DFT results

evGW0 from PBE predicts that BOF (Pca21) has a least direct gap by evGW0 of 13.63 eV.
r²SCAN predicts that CdBa2O3 (Pnma, #62) has a magnetic moment of 0.00 μB per atom.
HSE predicts that SnMgNa2S4 (P2/m, #10) has a theoretical band gap of 1.64 eV.
r2SCAN+U+rVV10 predicts that WV2Cl7 (C2/m, #12) has a density of 3.94 g/cm³.
Measurements on SiC (R3m) find a volume of 10.34 Å³/atom (27-layer polytype, diffraction). r²SCAN predicts that 27R-SiC (R3m) has a volume of 10.3 Å³ per atom.
r2SCAN linear response gives Co4S5 (I-4, #82) (transition: Néel) a Curie-Weiss temperature by linear response of -697 K.
Experiment gives LuSF (hexagonal β, P63/mmc) a density of 6.73 g/cm³ (X-ray density). GGA-PBE predicts that LuSF (P-3m1, #164) has a density of 6.67 g/cm³ and a cohesive energy of 5.68 eV/atom.
r²SCAN gives LaRh2As2 (P4/nmm) a density of 8.81 g/cm³, a cohesive energy of 5.18 eV/atom and a states at Fermi level of 0.52 per eV per atom.
r²SCAN predicts that Ni3V2Ge (P6_3/mmc, #194) has a density of 8.01 g/cm³, an energy above competing phases of 34 meV/atom, a cohesive energy of 4.81 eV/atom and a states at Fermi level of 0.48 per eV per atom.
r²SCAN predicts that Al9Ni2Ba (P6/mmm, #191) has a shear modulus of 53 GPa and a Young's modulus of 131 GPa.
Experiment gives Fe3GeTe2 (P63/mmc) an ordered moment of 1.625 μB (for Fe, saturation moment per Fe at 0 K) and a saturation moment per atom of 0.7391 μB (2 K, vibrating-sample magnetometry). r²SCAN gives Fe3GeTe2 (P6_3/mmc, #194) (remark: the magnetic order is undecided) a largest atomic moment of 2.80 μB, a magnetisation of 0.68 T, a size of the spin polarisation at Fermi level of 28 % and a lead of parallel spins over the best other order of 4 meV per magnetic atom.
r²SCAN predicts that NaKSO4 (P3m1, #156) has a formation energy of -2.00 eV per atom.
r2SCAN+rVV10 predicts that MgLi2F4 (P4_122, #91) has a density of 2.75 g/cm³, an energy above competing phases of 23 meV/atom and a cohesive energy of 4.69 eV/atom.
r²SCAN predicts that Ga2Ta6CN (Fm-3m, #225) has a largest atomic moment of 0.08 μB, a magnetisation of 0.11 T, a size of the spin polarisation at Fermi level of 1 % and a lead of parallel spins over the best other order of 3 meV per magnetic atom.
r2SCAN+U gives Rb3CrO(CO3)2 (P2/m) a magnetic moment of 0.00 μB per atom.
the Bethe-Salpeter equation (on r2SCAN's bands) gives double perovskite TiMgLa2O6 a binding energy of the lowest singlet exciton by the Bethe-Salpeter equation of 0.778 eV, a height of the first bright exciton above the lowest singlet of 68 meV, a separation of the lowest singlet from the first that isn't dark of 0.000 meV, a total oscillator strength of the first bright exciton of 0.23 per nm³, a best-polarised oscillator strength of the first bright exciton of 0.7 per nm³ and a height of the lowest singlet exciton above the lowest triplet of 115.8 meV.